Calculated properties

crystal; space group; system; functional; remark; result; measured
Sn₂SeS₃; P3̄m1, #164; ultrathin sheet, 1L; PBE+D3(BJ); -; cleavage energy E_cl 0.34 J m⁻²; -
TiSnS3Se; P3m1; Br substituting for Se, 1 in 4; hybrid DFT (HSE06); doubtful; "calculated maximum gap around the Fermi energy 0.714 eV; total spin magnetic moment of the cell 0.500 Bohr magnetons; maximum local spin moment 0.163 Bohr magnetons"; -
Nb₂W₃ intermetallic; I4/mmm, #139; neutral Vac_W defect (next to 8 W), 25 atoms/cell; LAK; -; D(E) averaged from about 0.4 eV below to about 0.4 eV above E_F 0.697 states/eV per atom; -
Ga₂NAs (112̄0) surface; R3m, #160; film 7.3 angstroms in thickness; revPBE+D3(BJ); -; ionization energy 4.83 eV; -
In₃Al₂AsSb₄ (112̄0) surface; R3m, #160; film 4.4 angstroms in thickness; DFT (r2SCAN); -; CBM depth below vacuum 3.66 eV; -
AlInN2; R3m; C substituting for N (next to 3 Al and 1 In), 25% C; DFT-PBEsol; -; "calculated maximum gap around the Fermi energy 0.297 eV; calculated highest occupied to lowest unoccupied eigenvalue gap 0.000 eV"; Al0.5In0.5N (alloy, wurtzite, P63mc): optical gap = 2.56 eV (film, sputtered on sapphire, degenerate n-type 10^20-10^21 cm-3, Burstein-Moss shifted)
WZ AlAs (112̄0) surface; -; film 8.0 angstroms in thickness; DFT-PBEsol; -; CBM depth below vacuum 3.93 eV; AlAs (F-43m): electron affinity = 3.5 eV (300 K)
IrRh5; -; (100) film, about 13 Å thick ({111} on the underlying cubic axes), with Co for the outermost Rh; DFT (LDA); -; magnetic moment 0.63 μB per atom; -
scandium indium aluminum nitride Sc₂In₂AlN₅; R3m, #160; Cd_Al defect, site fraction 1/4; DFT-PBEsol; doubtful; "total spin magnetic moment of the cell 0.376 Bohr magnetons; maximum local spin moment 0.065 Bohr magnetons"; -
Sb₈Se₆TeS₅; -; ultrathin sheet; DFT (LDA); -; heat of formation -0.22 eV per atom; -
Li2Si2O5; Ccc2; -; AM05; doubtful: it includes the strain energy of another functional's geometry; heat of formation -2.61 eV per atom; formation enthalpy = -2560 kJ/mol, or -2.948 eV/atom (powder, 298.15 K, hydrofluoric acid solution calorimetry)
ZrTi3N4; Cmmm; neutral N interstitial, 32-atom cell, from the pure elements; DFT (r2SCAN); doubtful: it includes the strain energy of another functional's geometry; defect formation enthalpy ΔH_f 3.03 eV; -
actinium chloride AcCl₃; P6₃/m, #176; Sr_Ac defect, 16.7% Sr doping; DFT (r2SCAN); -; "unit-cell parameter a 7.718 angstrom; lattice constant c 4.549 angstrom; ⟨d⟩ from the doped site to its 9 NNs 3.062 angstrom; lattice volume change on a per-atom basis -0.196 %"; -
barium zirconium oxide BaZrO₃; I4/mcm, #140; (100)-oriented surface, film 9.0 angstroms in thickness; PBE0@PBE; -; calculated bandgap energy 6.00 eV; bulk BaZrO3 (cubic perovskite, Pm-3m): band gap = 5.3 eV
Hf₂ZrCN₂; P3m1, #156; neutral Vac_Hf defect (next to 3 C and 3 N), 24-atom supercell, elemental reference states; optB88-vdW; doubtful: it includes the strain energy of another functional's geometry; defect formation enthalpy ΔH_f 4.81 eV; -
MgHf₂Zr intermetallic; Pmm2, #25; neutral Zr_Hf defect (site 3 of 4), 24-atom supercell, elemental reference states; DFT-PBEsol; -; defect formation enthalpy ΔH_f -0.01 eV; -
Ga₂SeS; P6₃mc, #186; P_S defect, 1-in-8 doping, with -1.5% equibiaxial strain parallel to (0001); PBE+D3(BJ); -; "unit-cell parameter a 3.625 angstrom; lattice constant c 15.55 angstrom; ⟨d⟩ from the doped site to its 3 NNs 2.307 angstrom; lattice volume change on a per-atom basis -1.941 %"; -
hafnium platinum silicide HfPtSi; Pnma, #62; -; DFT-PBE; doubtful: it includes the strain energy of another functional's geometry; heat of formation -1.12 eV per atom; -
TaMo₅ intermetallic; Cmmm, #65; (010)-oriented surface, film 20.2 angstroms in thickness; PW91; doubtful: it includes the strain energy of another functional's geometry; surface energy per unit area 2.92 J m⁻²; -
magnesium tin nitride MgSnN₂; R3m, #160; -; DFT-PBEsol; -; "unit-cell parameter a 3.409 angstrom; lattice constant c 16.83 angstrom; calculated density 5.028 g/cm^3; mean distance to the closest neighbouring atom 2.050 angstrom; minimum distance between any two atoms 1.997 angstrom"; -
yttrium indium nitride YInN₂; Imm2, #44; Cd_Y defect (site 3 of 4), site fraction 1/8; DFT-PBE; doubtful; total spin magnetic moment of the cell 0.995 Bohr magnetons; -
MnP-type NiSi; Pnma; (100) surface, 10.4 Å film; MACE-MPA-0 (machine-learned potential); -; surface energy per unit area 2.04 J m⁻²; -
moissanite-6H (SiC); -; Al_Si defect (site 1 of 3), site fraction 1/24; PW91; -; "calculated maximum gap around the Fermi energy 1.861 eV; calculated highest occupied to lowest unoccupied eigenvalue gap 0.000 eV"; undoped SiC (6H, P63mc): band gap = 2.86 eV (300 K)
SnSiGe₂; I4̄2d, #122; Sb_Ge defect, site fraction 1/16; DFT-PBE; doubtful; substitution energy 0.57 eV; -
hafnium tantalum carbide HfTa₂C₃; Immm, #71; (010)-oriented surface, film 6.7 angstroms in thickness; DFT (r2SCAN); doubtful; D(E) averaged from about 0.2 eV below to about 0.2 eV above E_F 0.199 states/eV per atom; -
PtTe2; P-3m1; (11-20) surface, 8.1 Å film; DFT-PBEsol; doubtful; D(E) averaged from about 0.2 eV below to about 0.2 eV above E_F 0.664 states/eV per atom; -
Ge₅Si₂C (112̄0) surface; P3m1, #156; film 9.4 angstroms in thickness; DFT-PBEsol; doubtful: the gap is so narrow that the bands may be crossed or inverted; calculated lowest direct bandgap 0.297 eV; -
cadmium zinc telluride Cd₂ZnTe₃; P3m1, #156; (112̄0)-oriented surface, film 9.2 angstroms in thickness; DFT (LDA); -; CBM depth below vacuum 4.13 eV; -
magnesium vanadium oxide MgV₂O₆; C2/m, #12; neutral Va_V defect, 27 atoms/cell; DFT-PBEsol; -; "calculated maximum gap around the Fermi energy 1.504 eV; calculated highest occupied to lowest unoccupied eigenvalue gap 0.000 eV"; -
Al₂SbAs; Pmc2₁, #26; -; WC; -; m_h* (harmonic average over directions) 0.214 m_0; -
zinc blende AlSb (110) surface; -; film 13.1 angstroms in thickness; DFT-PBEsol; -; ionization energy 4.85 eV; ionisation energy = 5.22 eV ((110) face)
four-layer hexagonal BaRuO₃; -; neutral Vac_Ba defect (site 2 of 2), 40-atom supercell, elemental reference states; DFT (r2SCAN); doubtful: it includes the strain energy of another functional's geometry; defect formation enthalpy ΔH_f 6.51 eV; -